At the DFT (PBEsol) level, AuAg3S2 (space group #72) shows an E_form of 0.08 eV per atom. According to PBE0@PBE, W3MoS4Se4 (space group Cm) (+1.6% biaxial strain in the (100) plane, other dimensions held) has a calculated lowest direct bandgap of 2.550 eV. According to MACE-MPA-0 (machine-learned potential), Tl5Th3 (space group #63) has a V/N of 28.8 Å3/atom. According to DFT (PBE), FeNi5O6 (space group C2/m) (+2% biaxial strain in the (001) plane) (remark: not the ground state) has a max. atomic spin moment m_s of 3.614 μ_B and an avg. in-plane stress (+ = tension) of 4.400 GPa. According to SevenNet-l3i5 (machine-learned potential), Cd5ZnS5Se (space group P2) (-1.5% uniaxial strain along [001]) has an E(ε) − E(0) of 0.577 meV/atom and a uniaxial normal stress (compression negative) of -0.469 GPa. At the PET-OMat-S (machine-learned potential) level, CoRu7 (space group #38) (-1% uniaxial strain along [001]) shows a V/N of 13.3 Å3/atom. According to PBE+D3(BJ), InTe (space group P63/mmc) has a Voigt–Reuss–Hill shear modulus of 12.78 GPa, a Young's modulus (Voigt–Reuss–Hill average) of 32.33 GPa, a C11 of 50.00 GPa, a C12 of 16.33 GPa and a C13 of 10.67 GPa. According to RPBE, Co (space group #225) has a DOS within ~0.2 eV of E_F of 1.178 states/eV per atom, a Fermi-surface average of v_F of 3.839 10⁵ m/s, a DOS spin polarization near E_F of -76.20 % and a max. atomic spin moment m_s of 1.692 μ_B. When Co (cubic close-packed (fcc), nanocrystalline, Fm-3m) is measured, the ordered moment is 1.8 μB (film, 21.6 nm, for Co, 300 K, SQUID magnetometry). According to DFT (PBE), WSeTe (space group #187) (remark: doubtful: it includes the strain energy of another functional's geometry) has an E_form of -0.25 eV per atom. According to MACE-MPA-0 (machine-learned potential), ordered Sr0.5Ca0.5Te (space group #166) has a V/N of 35.3 Å3/atom. According to DFT (PBEsol), NiAs-type TiS (+3% uniaxial strain along [11-20]) (remark: without LO-TO splitting) has an ω_max(Γ) of 360 cm^-1. According to MACE-MPA-0 (machine-learned potential), SiO2 (space group #33) has a lowest zone-center optical phonon frequency (negative if imaginary) of 95.92 cm^-1. According to PET-OMAD-S (machine-learned potential), SnCdSeTe (space group #156) has a lowest zone-center optical phonon frequency (negative if imaginary) of 43.11 cm^-1. At the DFT (PBEsol) level, Ge9Si5 (space group #160) (+0.8% biaxial strain in the (0001) plane) shows an out-of-plane strain ε_⊥ for the (0001) orientation of -0.306 %. According to DFT (PBE), HfNa3F8 (space group #63) has a V/N of 16.1 Å3/atom. According to DFT (PBE), Sc2AlN3 (space group C2/m) has an E_form of -1.54 eV per atom.